R8 tin was studied in GGA-PBEsol, where its density equals 6.528 g/cm³, its mean distance to the nearest neighbour equals 2.849 Å, its lattice constant a equals 11.29 Å, its lattice constant c equals 6.572 Å and its mean distance from Sn to its 4 nearest neighbours equals 2.874 Å. As measured, Sn (I41/amd) has a density of 7304 kg/m³ (293 K).

Within GGA-PBE, the INi2P(100) surface (No. 31) (3.5 Å slab) is found to have a calculated band gap of 0.00 eV.

Within GGA-PBE, Sb substituting for Ge in WGeSi (I4mm) (1 in 9) is found to have a lattice constant a of 3.303 Å, a lattice constant c of 8.167 Å, a mean distance from the doped site to its 10 nearest neighbours of 2.761 Å and a change in volume per atom of 2.049 %.

Ge3N8Si3 (No. 174) was studied in GGA-PBE, where its calculated widest gap near the Fermi level equals 3.263 eV and its calculated gap between filled and empty levels equals 3.263 eV.

Within PET-OMAD-S (machine-learned potential), a neutral Nb vacancy (site 2 of 2) in Nb3SnS8 (Imm2) (24-atom cell, from the pure elements) (remark: doubtful: it includes the strain energy of another functional's geometry) is found to have a formation energy of 3.60 eV.

Within GGA-PBEsol, Sb (Im-3m) is found to have a volume of 26.1 Å³ per atom. When Sb (R-3m) is measured, the volume is 30.21 Å³/atom (299 K, diffraction).

Within r²SCAN, the (010) surface of In3AsSb2 (Imm2) (6.9 Å film) is found to have a surface energy of 0.49 J/m².

A neutral Mo-on-Se antisite in MoSSe (P-6m2) (24-atom cell, from the pure elements) was studied in LDA (remark: doubtful: it includes the strain energy of another functional's geometry), where its formation energy equals 5.27 eV.